Calculated properties

La$_{8}$Ni$_{2}$Cr$_{2}$O$_{17}$ in C2, No. 5 by DFT (r2SCAN) -> magnetic moment 0.34 μB/atom
molybdenum ditelluride, two-dimensional crystal by revPBE -> electron affinity 3.77 eV
ordered Mg$_{0.5}$Hg$_{0.5}$I$_{2}$ in P-4m2, No. 115 by PBE+D3(BJ) (remark: without LO-TO splitting) -> highest zone-center phonon 300 cm-1
rhenium ditelluride in R3m, No. 160 by DFT-PBE -> density of states at the Fermi level 0.832 states/eV per atom, mean Fermi velocity 2.401 10⁵ m/s
AgPd$_{2}$AuIn$_{2}$ in P3m1, No. 156 by DFT-PBEsol -> density of states within about 0.2 eV of the Fermi level 0.388 states/eV per atom
Cs$_{4}$BiNbBr$_{12}$ in R-3m, No. 166 by DFT-PBE -> volume 41.7 Å³/atom
tin nitride in P31c, No. 159 by PET-OMat-S (machine-learned potential) (remark: without LO-TO splitting) -> highest zone-center phonon 740 cm-1
bismuth telluride in R-3m, No. 166 by revPBE+D3(BJ) -> elastic constant C44 41.19 GPa, Poisson's ratio (Hill average) 0.233 [measured: C44 25 GPa (Brillouin scattering near the c axis)]